When Li2PdIn (No. 216) is calculated with r2SCAN, the volume is 16 Å³/atom.
When γ-nickel (alternating spin-up and spin-down (111) planes) is calculated with PBE, the volume is 11 Å³/atom. In experiments on Ni (Fm-3m), the volume is 10.94 Å³/atom (293 K, diffraction).
We ran PBE on NaInO2 (R-3m) and found that its volume is 13 Å³/atom.
When B2 MgAu (No. 221) (8 GPa) is calculated with LAK, the volume is 17 Å³/atom. In experiments on MgAu (Pm-3m) at ambient pressure, the volume is 17.31 Å³/atom (diffraction).
We ran PBE+U on RhSbCo2O6 (No. 146) and found that its volume is 11 Å³/atom.
When GaB3Sb4 (No. 38) is calculated with PBEsol, the volume is 20 Å³/atom.
We ran r2SCAN on K5NaS3 (No. 189) and found that its volume is 33 Å³/atom.
We ran SevenNet-0 (machine-learned potential) on ordered Mg0.4Zn0.6O (No. 160) (4 GPa) and found that its volume is 12 Å³/atom.
When Y3Ni7C2 (P63/mmc) is calculated with PBE, the volume is 13 Å³/atom.
When InNbP2I2 (P2/m) is calculated with PBE+D3(BJ), the volume is 26 Å³/atom.
We ran PBEsol on GeRuSi (No. 216) and found that its volume is 16 Å³/atom.
When SnGe7Si2 (R3m) (+2% biaxial strain in the (0001) plane) is calculated with PET-MAD-S 1.6 (machine-learned potential), the volume is 24 Å³/atom.